First-principles data

- ytterbium orthophosphate (I4_1/amd): revTPSS unit-cell parameter a 6.870 Å, unit cell dimension c 5.992 Å; vs experiment: a = 6.808, c = 5.964 Å (xenotime, single crystal, single-crystal X-ray diffraction)
- BaGd2ZnO5 (Pnma): r2SCAN unit-cell parameter a 12.468 Å, length of lattice vector b 5.768 Å, unit cell dimension c 7.150 Å; vs experiment: a = 12.494, b = 5.774, c = 7.157 Å (powder X-ray Rietveld refinement, on the paper's own axes)
- Cs2HgSe8Sn3 (P2_12_12_1): PBE0 unit-cell parameter a 8.106 Å, length of lattice vector b 13.590 Å, unit cell dimension c 18.785 Å; vs experiment: a = 7.92, b = 12.666, c = 18.538 Å (293 K, diffraction, on the paper's own axes)
- trigonal magnesium bismuthide: PBE+D3 unit-cell parameter a 4.627 Å, unit cell dimension c 7.315 Å; vs experiment: a = 4.666, c = 7.401 Å (D5_2 (La2O3 type))
- hcp hafnium (P6_3/mmc): HSEsol unit-cell parameter a 3.189 Å, unit cell dimension c 5.024 Å; vs experiment: a = 3.188, c = 5.042 Å (hexagonal, 293 K)
- cesium thiocyanate (Pnma): revPBE (remark: it relaxed far from the starting structure) unit-cell parameter a 8.605 Å, length of lattice vector b 7.575 Å, unit cell dimension c 9.044 Å; vs experiment: a = 7.978, b = 6.332, c = 8.332 Å (diffraction, on the paper's own axes)
- hcp cadmium metal (P6_3/mmc): r2SCAN unit-cell parameter a 2.963 Å, unit cell dimension c 5.778 Å; vs experiment: a = 2.979, c = 5.616 Å (hcp, 293 K)
- InMnNi2 (Fm-3m): PBE+D3 unit-cell parameter a 5.994 Å; vs experiment: a = 6.069 Å (cubic L2_1 austenite, powder, 300 K, XRD)
- bismuth silicon oxide (I23): r2SCANh unit-cell parameter a 10.127 Å; vs experiment: a = 10.104 Å (cubic, 296 K)
- boron carbide (Cm): revTPSS unit-cell parameter a 8.751 Å, length of lattice vector b 5.581 Å, unit cell dimension c 5.033 Å, unit-cell angle β 118.75 deg
- magnesium tetraboride (Pnma): PBEsol unit-cell parameter a 5.437 Å, unit cell dimension c 7.416 Å; vs experiment: a = 5.464, b = 4.428, c = 7.472 Å (diffraction, on the paper's own axes)
- cubic rubidium sulphide: HSE06 unit-cell parameter a 7.782 Å; vs experiment: a = 7.65 Å
- zinc-blende beryllium selenide: PBEsol unit-cell parameter a 5.129 Å; vs experiment: a = 5.139 Å (sphalerite, 298 K)
- C15 LuFe2 (Fd-3m): HSE06+D3 unit-cell parameter a 7.314 Å; vs experiment: a = 7.217 Å (MgCu2 type)
- Bi3O4Cl (C2/c): r2SCAN unit-cell parameter a 19.452 Å, length of lattice vector b 5.692 Å, unit cell dimension c 5.730 Å, unit-cell angle β 105.69 deg
- HfInPd2 (Fm-3m): HSE06 unit-cell parameter a 6.552 Å; vs experiment: a = 6.534 Å (polycrystal, powder X-ray diffraction)